According to DFT-r2SCAN, the silver zinc indium telluride AgZn2InTe4 in I-4 has a B_0 of 46 GPa.
According to DFT-r2SCAN, K5Bi2Sb2 in C2/m has a root-mean-square Fermi speed ⟨v_F²⟩^(1/2) of 3.19 10⁵ m/s, a plasma frequency along the a axis of 0.50 eV, a plasma frequency along the b axis of 1.85 eV and a c-axis plasma frequency of 0.70 eV.
At the r2SCAN+rVV10 level, Na2Ca2(CO3)3 in Amm2 shows an atomic volume of 11.8 Å³/atom. As measured, it has a volume of 12.26 Å³/atom (293 K, diffraction).
According to r2SCAN+rVV10, intermetallic Y2RhAg in P4/mmm has a mass density of 7.48 g/cm3, an energy relative to the most stable decomposition products of 3 meV per atom, an atomisation energy per atom of 5.01 eV/atom and a N(E_F) of 0.58 per eV per atom.
At the DFT-HSE06 level, K2SnAs2S6 in P-3 shows a HSE06 minimum same-k energy spacing from the lowest conduction band to the next near the conduction band minimum (up to 5 eV) of 1.56 eV and an average effective mass of the heavier carrier (HSE06) of 2.236 m_0.
At the derived from AMSET without the carriers' screening of phonons (r2SCAN's bands fitted to HSE06's, with spin-orbit coupling), and from the phonons' Boltzmann equation (r2SCAN) level, Mg5Se4S in Cmc21 (temperature: 900, bands: hse06, carriers: electrons, doping: 19) shows a maximum n-type thermoelectric figure of merit at 900 K (κ_L scaled from 300 K) of 0.098.
At the AMSET without the carriers' screening of phonons (r2SCAN's bands fitted to HSE06's, with spin-orbit coupling) level, NaCl-type MgSe shows an AMSET electron drift mobility at T = 900 K of 16 cm²/(V s), a maximum n-type power factor at 900 K (AMSET) of 9.9 μW/(cm K²), a S (AMSET, n_e = 10¹⁹ cm⁻³, T = 900 K) of -375 μV/K, a maximum n-type thermoelectric figure of merit at 900 K for an assumed κ_L of 0.56, an electron mobility μ_e at 900 K along the second-highest-mobility axis (AMSET) of 16 cm²/(V s) and a 1/τ_POP (electrons, pure crystal, 900 K) of 345.2 per ps.
At the AMSET (on HSE06's bands) level, the yttrium indium selenide YInSe3 in Pnma (wavelength: 980, thickness: 1500, diameter: 20, bias: 2, gap: HSE06, bands: hse06) shows an electron mobility in the photodiode of 59.0 cm²/(V s) and a mobility μ_p of holes in the photodiode material of 8.6 cm²/(V s).